Simulation summary

Ti2InN in P63/mmc; SevenNet-l3i5 (machine-learned potential); volume: 14.6 Å³ per atom
La3Bi2Se in P-3m1; PET-OMat-S (machine-learned potential); volume: 34.0 Å³ per atom
La4SbSe2S in Fmmm; r²SCAN; volume: 29.5 Å³ per atom
RuSn2 in I4/mcm; SevenNet-l3i5 (machine-learned potential); volume: 20.1 Å³ per atom [lab value: volume = 19.37 Å³/atom (diffraction)]
Nb2Ir2GaBi in I-42d; GGA-PBEsol; volume: 19.2 Å³ per atom
Ag2In4AsPTe4 in C222; r²SCAN; volume: 31.5 Å³ per atom
Sc2Au2Zn3 in C2/m; r2SCAN+rVV10; volume: 17.3 Å³ per atom
ordered Sc1.5In0.5ZnN in Amm2; GGA-PBEsol; volume: 15.3 Å³ per atom
Ba3Zn2Sn3Pb in Cm; HSE; volume: 33.4 Å³ per atom
ZrCr6Ge6 in P6/mmm; r²SCAN; volume: 13.8 Å³ per atom
Co2In2SnSb in Cm; GGA-PBEsol; volume: 19.0 Å³ per atom
U2Co2In in P4/mbm; r²SCAN; volume: 17.7 Å³ per atom
KZnP in P-6m2; GGA-PBEsol; volume: 23.8 Å³ per atom [lab value: KZnP (P63/mmc): volume = 24.48 Å³/atom (diffraction)]
TaTiNbMo5 in Fmm2; HSE; volume: 15.9 Å³ per atom
Ta10CoIr in C2/m; GGA-PBEsol (remark: doubtful: it relaxed to a cell whose proportions differ from the given one's by over 8%); volume: 16.7 Å³ per atom
wulfenite (lead molybdate); mBEEF; volume: 15.4 Å³ per atom [lab value: volume = 14.88 Å³/atom (diffraction)]
TaFeTe2 in P3m1; rVV10; volume: 24.9 Å³ per atom
TaOs in C2/c; PET-MAD-S 1.6 (machine-learned potential); volume: 16.0 Å³ per atom
Y2HfN3 in I4/mmm; r2SCAN+SOC; volume: 13.5 Å³ per atom
BaPtZn in P-6m2; r2SCAN+SOC; volume: 26.1 Å³ per atom
ordered Hg0.2Zn0.8S0.6Te0.4 in R3m; PBEsol+D3(BJ); volume: 23.6 Å³ per atom
BaPtZn3 in Cmc21; GGA-PBEsol; volume: 21.0 Å³ per atom
Sc2Ir3Zn in P-3m1; GGA-PBEsol; volume: 15.2 Å³ per atom
PdNi5 in P-6m2; MACE-MPA-0 (machine-learned potential); volume: 11.8 Å³ per atom